crystal; space group; case; functional; volume [Å³/atom]; experiment
Ca6Mg2O; #225; -; r2SCAN+rVV10; 30; -
Sc30Ge40N; #38; without spin polarization; DFT-r2SCAN; 19; -
B1 PbSe; -; -; DFT-HSE06; 29; volume 28.67 Å³/atom (298 K, diffraction)
BaSrZrSnO6; F-43m; -; DFT-r2SCAN; 14; -
Fe2Ni3; #139; -; r2SCAN+rVV10; 11; -
GdMoO4Cl; #12; -; DFT-r2SCAN; 18; -
Fe2Co2Al; #166; -; r2SCAN+rVV10; 12; -
Cr3MnAl2; #99; without spin polarization; DFT-r2SCAN; 12; -
La2CuTe4; #4; -; r2SCAN+rVV10; 31; -
AcNbO4; #88; -; DFT-HSE06; 15; -
NdCoSi; P4/nmm; -; DFT-r2SCAN; 19; -
DyY2Ni; #62; -; DFT-r2SCAN; 26; -
Ti5Sn3; P63/mcm; -; r2SCAN+rVV10; 19; volume 19.13 Å³/atom (diffraction)
orpiment (As2S3); -; -; r2SCAN+rVV10; 24; volume 23.38 Å³/atom (diffraction)
Zr2B; #87; -; DFT-r2SCAN; 16; -
Mg3VIn8Sn4As16; #8; -; r2SCAN+rVV10; 28; -
CaPd2Zn9; I41/amd; -; DFT-r2SCAN; 16; -
corundum-type Ti2O3; R-3c; -; r2SCAN+rVV10; 10; volume 10.53 Å³/atom (diffraction)
UIrGe2; #71; -; DFT-r2SCAN; 19; -
LiCo2Ni5; #42; -; DFT-r2SCAN; 11; -
Zn(BF4)F; #15; -; r2SCAN+rVV10; 12; -
Ti2V2C3; #12; -; r2SCAN+rVV10; 11; -
KBO2; #167; -; r2SCAN+rVV10; 14; volume 14.37 Å³/atom (diffraction)
BaS3; #113; -; DFT-r2SCAN; 25; BaS3 (P21212): volume 24.16 Å³/atom (diffraction)
Hf20V20C30F; #12; without spin polarization; DFT-r2SCAN; 12; -
W2CuAl5; #123; -; DFT-r2SCAN; 14; -
LiAgGa2S4; #7; -; DFT-r2SCAN; 21; -
Na2ZrSe3; #12; -; r2SCAN+rVV10; 24; volume 23.81 Å³/atom (diffraction)
ScW23Rh48; #6; without spin polarization; DFT-r2SCAN; 14; -
Zr6Ru7Ga16; #225; -; DFT-r2SCAN; 16; -
NiTe; R-3m; -; r2SCAN+rVV10; 21; NiTe (P63/mmc): volume 18.15 Å³/atom (diffraction)
HoTaO4; #15; -; DFT-r2SCAN; 12; -